Simulation summary

| Crystal | Space group | Case | Method | Remark | Result | expt. |
|---|---|---|---|---|---|---|
| tetragonal Cu2CdGeSe4 | - | - | TASK | - | calculated widest band gap in the vicinity of the Fermi level 0.531 eV; calculated occupied-unoccupied gap 0.531 eV | band gap 1.2 eV (tetragonal stannite, single crystal, 300 K, optical absorption) |
| NaBa4B3N6 | Im-3m, No. 229 | substitutional K impurity at the Ba site (KBa), 1 in 16 | r2SCAN+D3(BJ) | doubtful: the moment doesn't fit the electron count, so bands are partly filled on this k-mesh | calculated widest band gap in the vicinity of the Fermi level 2.635 eV; calculated occupied-unoccupied gap 0.000 eV | - |
| BiSb3Se6 | P2_1/m, No. 11 | substitutional S impurity at the Se site (SSe) (site 4 of 6), 1 in 24 | LDA | - | calculated widest band gap in the vicinity of the Fermi level 0.266 eV; calculated occupied-unoccupied gap 0.266 eV | - |
| Bi5SbTe9 | P3m1, No. 156 | neutral vacant Bi site (VBi) (site 1 of 5), 45-atom cell | PBEsol+D3(BJ) | - | calculated widest band gap in the vicinity of the Fermi level 0.474 eV; calculated occupied-unoccupied gap 0.000 eV | - |
| Pb2As3O6Br | P2_1/m, No. 11 | substitutional Te impurity at the Br site (TeBr), 1 in 4 | HISS | - | calculated widest band gap in the vicinity of the Fermi level 2.402 eV; calculated occupied-unoccupied gap 1.482 eV; net spin magnetic moment per cell 1 Bohr magnetons; maximum local spin moment 0.716 Bohr magnetons | - |
| ordered K0.4Li0.6I | C2/m, No. 12 | neutral vacant Li site (VLi) (6-fold site), 30-atom cell | RS-DDH | - | calculated widest band gap in the vicinity of the Fermi level 4.929 eV; maximum local spin moment 0.103 Bohr magnetons | - |
| tetragonal BaWO4 | - | substitutional Bi impurity at the W site (BiW), 1 in 4 | DD-RSH-CAM | - | calculated widest band gap in the vicinity of the Fermi level 2.696 eV; calculated occupied-unoccupied gap 1.198 eV; net spin magnetic moment per cell 1 Bohr magnetons; maximum local spin moment 0.498 Bohr magnetons | - |
| InSeO3F | P2_1/m, No. 11 | - | GGA-PBEsol | - | calculated widest band gap in the vicinity of the Fermi level 2.823 eV; calculated occupied-unoccupied gap 2.823 eV | - |
| Sc2InAl2N5 | I4mm | Y substituting for Sc (site 2 of 2), 1 in 10 | GGA-PBEsol | - | calculated widest band gap in the vicinity of the Fermi level 0.710 eV; calculated occupied-unoccupied gap 0.710 eV | - |
| NaScP2S6 | Fdd2, No. 43 | substitutional Ge impurity at the P site (GeP), 12.5% Ge | SCAN0 | - | calculated widest band gap in the vicinity of the Fermi level 2.812 eV; calculated occupied-unoccupied gap 1.705 eV; net spin magnetic moment per cell 1 Bohr magnetons; maximum local spin moment 0.112 Bohr magnetons | - |
| Ga2AlN3 | P3m1 | C substituting for N (site 2 of 6), 16.7% C | GGA-PBEsol | doubtful | calculated widest band gap in the vicinity of the Fermi level 0.717 eV | Ga2AlN3 (alloy, P63mc): band gap 4.09 eV (film, photoluminescence peak) |
| Cs2PtF4Cl2 | I4/mmm, No. 139 | substitutional Rb impurity at the Cs site (RbCs), 1 in 8 | LDA | - | calculated widest band gap in the vicinity of the Fermi level 1.771 eV; calculated occupied-unoccupied gap 1.771 eV | - |